In experiments on Y2C (R-3m), the volume is 22.71 Å³/atom (diffraction). We ran r2SCAN+D3 on diyttrium carbide electride (#166) and found that its volume per atom is 22.8 A^3/atom.